{"formula": "wurtz-stannite CdLi2GeS4", "xc": "HSE06", "formation energy [eV atom⁻¹]": -0.97}
{"formula": "Ag3Ba4Ge20", "sg": "Pm-3n, #223", "xc": "PBE+D3", "formation energy [eV atom⁻¹]": -0.29}
{"formula": "rock-salt KBr", "sg": "Fm-3m", "experiment": "formation enthalpy = -393.9 kJ/mol (compiled standard enthalpy)", "xc": "AM05", "formation energy [eV atom⁻¹]": -1.73}
{"formula": "Sn3HgCs2Se8", "sg": "P212121, #19", "xc": "MS2", "formation energy [eV atom⁻¹]": -0.64}
{"formula": "monazite LaPO4", "experiment": "formation enthalpy = -1912.5 kJ/mol (monoclinic, 298 K)", "xc": "PET-OMat (a learned potential that was trained on PBE), at its own relaxed structure and not DFT's", "formation energy [eV atom⁻¹]": -3.04}
{"formula": "CaNb2O6", "sg": "Pbcn", "experiment": "formation enthalpy = -3.0807 eV/atom (298 K)", "xc": "r2SCAN", "formation energy [eV atom⁻¹]": -3.14}
{"formula": "Cu2Cs3I5", "sg": "Pnma, #62", "xc": "BLYP", "remark": "it relaxed far from the starting structure", "formation energy [eV atom⁻¹]": -1.08}
{"formula": "NbS2Cl2", "sg": "C2/m, #12", "xc": "B3LYP", "remark": "it relaxed far from the starting structure", "formation energy [eV atom⁻¹]": -1.17}
{"formula": "Au2Tm", "sg": "I4/mmm, #139", "xc": "LDA", "formation energy [eV atom⁻¹]": -0.95}
{"formula": "tetragonal Mn2Sb", "sg": "P4/nmm", "case": "on the r2SCAN structure", "experiment": "formation enthalpy = -27.6 kJ/mol (powder, 298 K, high-temperature direct synthesis calorimetry)", "xc": "RPA", "remark": "from α-Mn", "formation energy [eV atom⁻¹]": -0.24}
{"formula": "CsGeB3O7", "sg": "Pna21, #33", "xc": "r2SCAN+rVV10", "formation energy [eV atom⁻¹]": -2.44}
{"formula": "AuSe", "sg": "C2/m, #12", "experiment": "formation enthalpy = -9.008 kJ/mol, or -0.04668 eV/atom", "xc": "PBE+D3", "formation energy [eV atom⁻¹]": -0.04}
{"formula": "PdPb2", "sg": "I4/mcm", "xc": "B3LYP", "formation energy [eV atom⁻¹]": -0.27}
{"formula": "Th3P4-type Nd3Te4", "xc": "revTPSS", "formation energy [eV atom⁻¹]": -1.54}
{"formula": "NiTa2S5", "sg": "Cmcm, #63", "xc": "r2SCAN-L", "formation energy [eV atom⁻¹]": -1.03}
{"formula": "Tl2O", "sg": "R-3m, #166", "experiment": "formation enthalpy = -178.7 kJ/mol (298 K)", "xc": "HSE06+D3", "formation energy [eV atom⁻¹]": -0.49}